First-principles data

We ran Stillinger-Weber (force field) on Zn2STe (R3m) and found that its atomic volume is 24.3 A^3/atom.
We ran PBE+D3(BJ) on ordered Hf0.5Ti0.5S2 (No. 10) and found that its atomic volume is 19.8 A^3/atom.
When sulvanite-type Cu3TaSe4 (P-43m) is calculated with PBE, the atomic volume is 23.6 A^3/atom.
We ran PBE+D3(BJ) on LiCuBr2 (No. 115) and found that its atomic volume is 21.9 A^3/atom.
We ran r2SCAN on TiNbC2 (No. 123) and found that its atomic volume is 10.7 A^3/atom.
When RuNiGe4 (No. 166) is calculated with PET-OMAD-S (machine-learned potential), the atomic volume is 15.8 A^3/atom.
We ran SevenNet-l3i5 (machine-learned potential) on LuZrAu4 (No. 12) and found that its atomic volume is 19.8 A^3/atom.
When TaW3 (No. 166) is calculated with PBE, the atomic volume is 16.5 A^3/atom.
We ran PBEsol on Au2AgSn (No. 63) and found that its atomic volume is 18.6 A^3/atom.
We ran PET-MAD-S 1.6 (machine-learned potential) on ε-tantalum nitride (No. 189) and found that its atomic volume is 11.5 A^3/atom. In the lab, it shows a volume of 11.34 Å³/atom (diffraction).
We ran MACE-MPA-0 (machine-learned potential) on HfGeO4 (I41/a) and found that its atomic volume is 10.6 A^3/atom. In the lab, it shows a volume of 10.34 Å³/atom (diffraction).
When zinc telluride (ZnTe) is calculated with RPBE, the atomic volume is 31.7 A^3/atom. Experimentally, it has a volume of 28.08 Å³/atom (diffraction).
When ordered Sb2S1.5Te1.5 (No. 8) is calculated with PBEsol, the atomic volume is 27.5 A^3/atom.
We ran PBE on nickel titanate (NiTiO3) (No. 161) (remark: not the ground state) and found that its atomic volume is 10.2 A^3/atom. Measurements on NiTiO3 (R-3) find a volume of 10.08 Å³/atom (diffraction).
We ran LDA on ordered CdSe0.25S0.5Te0.25 (No. 6) and found that its atomic volume is 26.5 A^3/atom.
When TaMoGe2Si2 (No. 12) is calculated with PBEsol, the atomic volume is 14.6 A^3/atom.